1. monoclinic ZnHg₄Te₅ (space group Cm, monoclinic), neutral vacancy on the Hg sublattice (VHg) (site 4 of 4), 30-atom host supercell, chemical potentials taken from the elemental phases: GGA-PBEsol (remark: doubtful: it includes the strain energy of another functional's geometry) E_form 1.8 eV
2. Ga2SeS (space group R3m), sheet, 2 layers: PBE+D3(BJ) average electron effective mass 0.18 m_e
3. monoclinic SnGeSiN₄ (space group Pm, monoclinic): DFT-LDA computed maximum gap around the Fermi energy 1.743 eV, computed highest occupied to lowest unoccupied eigenvalue gap 1.743 eV
4. orthorhombic W₂VTa₃N₆ (space group Pmm2, orthorhombic), N-site O (O_N) (next to 4 Ta and 2 W), with 8.33% oxygen: r²SCAN N(E) within ~0.4 eV of E_F 0.395 states/eV per atom
5. tetragonal CoAl (space group P4/mmm, tetragonal): r²SCAN Θ_D (elastic) 676.1 K [measured: CoAl (Pm-3m): Debye temperature 630 K (calorimetric, adiabatic low-temperature calorimetry)]
6. Cr2TiS4 (space group C2/m), (001) surface, 15.8 Å film: GGA-PBEsol work function φ 4.8 eV
7. hexagonal MnSb (space group P6₃/mmc, hexagonal), (101̄0) facet, film thickness 6.9 Å: GGA-PBEsol average distance from each atom to its closest neighbor 2.657 Å, separation of the film's two opposite outermost atomic planes 5.859 Å, shortest interatomic distance 2.634 Å
8. tetragonal NiFe₄ (space group I4/m, tetragonal): EAM (force field) (remark: without LO-TO splitting) maximum zone-center phonon frequency (no LO-TO splitting) 294 cm-1
9. CuSe, (110) film, about 8 Å thick, with O for the outermost Se: GGA-PBEsol work function φ 5.6 eV
10. cubic WK₂Cl₆ (space group Fm3̄m, cubic), neutral vacancy on the K sublattice (VK), 36 atoms per supercell: GGA-PBEsol N(E) within ~0.4 eV of E_F 0.707 states/eV per atom
11. tetragonal In₇As₆Sb (space group I4̄m2, tetragonal): r²SCAN computed highest occupied to lowest unoccupied eigenvalue gap 0.000 eV
12. rhombohedral Ta₂LiNaO₆ (space group R3, rhombohedral): SCAN average electron effective mass 0.88 m_e
13. HfZrN2 (space group P-1), W substituting for Zr, 1 in 8: GGA-PBE substitution energy E_sub 3.7 eV
14. trigonal Zn₂MgO₃ (space group P3m1, trigonal): DFT-LDA computed maximum gap around the Fermi energy 1.148 eV, computed highest occupied to lowest unoccupied eigenvalue gap 1.148 eV [measured: Zn2MgO3 (alloy, P63mc): band gap 3.99 eV (film, optical transmission)]
15. rhombohedral Ge (space group R3̄m, rhombohedral), neutral monovacancy (VGe), (111) biaxial strain ε = +1.6%, 32-atom cell, relative to the pure elements: GGA-PBE E_form 2.7 eV [measured: Ge (Fd-3m): vacancy formation energy 2 eV (quenching)]
16. orthorhombic MoWO₆ (space group Pmc2₁, orthorhombic), freestanding sheet, 3-layer-thick film: HSE06@PBE computed minimum direct band gap 2.804 eV